Calculated properties

| Crystal | Space group | Case | Theory | Remark | Result | lab value |
|---|---|---|---|---|---|---|
| Al1 Cu2 Ga1 O4 | I4̄ | - | PBEsol+U | - | average volume per atom 11.2 A^3/atom | - |
| BiSbTe5 | Cm | - | r²SCAN+D3(BJ) | - | length of lattice vector a 15.31 angstrom; lattice parameter b 4.198 angstrom; lattice parameter c 9.148 angstrom; calculated density 6.098 g/cc; mean nearest-neighbour distance 2.934 angstrom; conventional unit-cell parameter β 116.2 ° | - |
| Na2CaMgAs2 | P-4m2 | - | HISS | - | theoretical direct gap E_g,dir 2.015 eV | - |
| InN | F-43m | +2.4% uniaxial strain along [111] | PET-MAD-S 1.6+D3(BJ) (machine-learned potential) | - | average volume per atom 15.6 A^3/atom | unstrained InN (P63mc): volume 15.39 Å³/atom (diffraction) |
| Cd2 O8 Sn3 | C2/m | at 1.5 GPa | PBEsol | doubtful | ⟨ε_∞⟩ 4.459; orientationally averaged refractive index in the long-wavelength limit 2.112 | - |
| Ag2ZnSiS4 | Pmn21 | - | r²SCAN | - | ⟨ε_∞⟩ 5.812; orientationally averaged refractive index in the long-wavelength limit 2.411 | - |
| Sc3 Zr1 | Pm3̄m | - | PBEsol | - | average volume per atom 22.9 A^3/atom | - |
| Al1 Cr1 Ni1 Ti1 | F4̄3m | - | r²SCAN | - | average volume per atom 14.0 A^3/atom | - |